Computed values

Calculations on Li2AcAlTe3S (Cm) with DFT-r2SCAN yield a direction-averaged optical dielectric constant of 6.411 and a directionally averaged long-wavelength refractive index of 2.532.
With revTPSS, we obtain for ScLiO2 (R-3m) (remark: doubtful: it includes the strain energy of another functional's geometry) a formation energy per atom of -2.9 eV atom⁻¹.
With DFT (LDA), we obtain for ordered TlCd0.5Zn0.5F3 (P4/mmm) a formation energy per atom of -2.2 eV atom⁻¹.
With vdW-DF3-opt1, we obtain for La3FeBi (R3m) ((0001) plane strained biaxially by +1%) a volume of 29 A^3/atom.
Calculations on Sn2CuIn (P4/mmm) with DFT-PBEsol yield a second-order elastic constant C33 of 62.69 GPa, a second-order elastic constant C44 of 10.40 GPa and a ν_VRH of 0.466.
Calculations on In2Sn2BiSb (P-4m2) with DFT (LDA) yield a volume of 31 A^3/atom.
With DFT-PBEsol, we obtain for GdTeSe2O (P4/nmm) (fixed LaTeSe2O cell) a magnetization M of 1.4 μB per atom.
With DFT-PBEsol, we obtain for ZrO2 (zirconium dioxide) (Pca21) ((010) plane strained biaxially by +0.5%) a volume of 11 A^3/atom. Experimentally, unstrained ZrO2 (Pca21) has a volume of 11.28 Å³/atom (diffraction).
Calculations on Sc2InS (R-3m) with DFT-PBEsol yield a calculated band gap of 0.0 eV.
Calculations on InGaBSb3 (Cc) with HISS yield a calculated min. direct gap of 1.308 eV and a hole conductivity effective mass (directional harmonic mean) of 0.183 mₑ.
Calculations on cubic boron nitride (+0.75% shear deformation between [110] and [001]) with DFT-r2SCAN yield an energy difference ΔE with respect to the unstrained lattice of 0.481 meV per atom and a σ_shear of 3.495 GPa.
With TASK, we obtain for Ba2LiAgP2 (C2/m) a calculated band gap of 1.3 eV.